First-principles data

Within r2SCAN meta-GGA, a two-dimensional structure of HfSnS4 is found to have a valence band maximum below the vacuum level of 6.9 eV. Within HSE06@PBE, rhombohedral MgZn5Te6 (R3, No. 146) is found to have a theoretical minimum direct band gap of 2.220 eV. Sr2HfPbO6 (Fm-3m) (at 1.5 GPa) was studied in r2SCAN meta-GGA, where its lattice constant a equals 8.305 Å, its theoretical density equals 7.619 g/cm3, its mean distance to the closest neighbouring atom equals 2.223 Å, its shortest bond length from O to its first coordination sphere equals 2.035 Å, its longest O–X distance (X = first-shell neighbor) equals 2.118 Å and its volumetric strain equals -0.940 %. orthorhombic SrRuO3 (Imma, No. 74) (-1.5% (001) biaxial strain) was studied in CHGNet 0.3.0 (machine-learned potential), where its average volume per atom equals 12 Å³/atom. In the lab, unstrained SrRuO3 (Pnma) shows a volume of 12.08 Å³/atom (diffraction). MoSi2C3 (P3m1) was studied in PET-OMat-S (machine-learned potential), where its formation enthalpy equals 0.0 eV per atom. tetragonal CdLiBi (P4/nmm, No. 129) (in the unit cell of MgLiBi) was studied in PET-OMat-S (machine-learned potential) (remark: without LO-TO splitting), where its highest Γ-point phonon frequency equals 291 cm-1. monoclinic Sc5Al2Sb7 (C2/m, No. 12) was studied in MS2 (remark: doubtful: it includes the strain energy of another functional's geometry), where its formation enthalpy equals -0.6 eV per atom. beta-PbO2 (P42/mnm) (-3% uniaxial strain along [001], other dimensions held) was studied in PW91, where its lowest optical phonon frequency at Γ (imaginary shown as negative) equals -120.6 cm-1. Within PBE0, orthorhombic CaPbSn2O6 (Amm2, No. 38) is found to have a theoretical VBM–CBM gap of 3.4 eV. Within GW (G₀W₀@PBE), tetragonal InAlN2 (P4/mmm, No. 123) is found to have a theoretical VBM–CBM gap of 1.9 eV. When Al0.5In0.5N (alloy, wurtzite, P63mc) is measured, the optical gap is 2.56 eV (film, sputtered on sapphire, degenerate n-type 10^20-10^21 cm-3, Burstein-Moss shifted). Within DFT (PBE), tetragonal HfZr2N3 (I4/mmm, No. 139) is found to have an average volume per atom of 12 Å³/atom. tausonite (SrTiO3) was studied in DFT-LDA, where its νH equals 0.243, its polycrystalline longitudinal sound velocity equals 8.336 km/s, its S-wave velocity of the polycrystalline material equals 4.855 km/s and its θD from the mean sound velocity equals 709.9 K. In the lab, it shows a Poisson's ratio of 0.237, a longitudinal speed of sound of 8.03 km/s (perovskite, isotropic aggregate value), a transverse speed of sound of 4.778 km/s (perovskite, 298 K, Hill average of single-crystal elastic constants, ultrasonic pulse) and a Debye temperature of 490 K. orthorhombic HfTiGe2 (Pmma, No. 51) (+1.5% (001) biaxial strain) was studied in optB88-vdW, where its theoretical VBM–CBM gap equals 0.0 eV. rhombohedral Na2TiWO6 (R3, No. 146) was studied in PET-OMAD-S (machine-learned potential) (remark: without LO-TO splitting), where its highest Γ-point phonon frequency equals 919 cm-1. Within LDA+U, Cu2ScGaO4 (P-3m1) is found to have a directional harmonic mean hole mass ⟨1/mh*⟩⁻¹ of 2.816 m_e. Within HSE06 hybrid DFT, GaSc5N6 (P-6m2) is found to have a theoretical minimum direct band gap of 2.623 eV. Within DFT (PBE), hexagonal Ni2P (P-62m, No. 189) (-3.6% axial strain along [0001] at fixed cross-section) is found to have a DOS near EF (about ±0.2 eV) of 0.594 states/eV per atom and a uniaxial stress σ (positive in tension) of -9.252 GPa. Within DFT (PBE), MnSiSb2 (P3m1) (+3% biaxial strain in the (0001) plane, other dimensions held) is found to have a DOS near EF (about ±0.2 eV) of 0.491 states/eV per atom, a Fermi velocity averaged over the Fermi surface of 4.153 10⁵ m/s, a spin polarisation near the Fermi level of -34.55 % and a largest single-site spin moment (m_max) of 3.485 Bohr magnetons. Within DFT-LDA, tetragonal Ga2AlSb3 (I-4m2, No. 119) is found to have a theoretical minimum direct band gap of 0.499 eV. Within DFT-LDA, orthorhombic Pt10HgPbSi2 (Pmmm, No. 47) (remark: doubtful: it includes the strain energy of another functional's geometry) is found to have a formation enthalpy of -0.4 eV per atom. trigonal GaAlN2 (P3m1, No. 156) was studied in DFT-LDA, where its average volume per atom equals 11 Å³/atom. Fe2Co2MnNi (P4/mmm) was studied in DFT (PBE), where its DOS near EF (about ±0.2 eV) equals 0.874 states/eV per atom, its spin polarisation near the Fermi level equals -59.30 % and its largest single-site spin moment (m_max) equals 3.137 Bohr magnetons. A two-dimensional structure of W2Mo2S7Se (+0.5% in-plane biaxial strain) was studied in DFT (PBE), where its electron effective mass m* equals 0.40 m_e. trigonal Al2AsBi (P3m1, No. 156) was studied in DFT-LDA, where its formation enthalpy equals -0.1 eV per atom.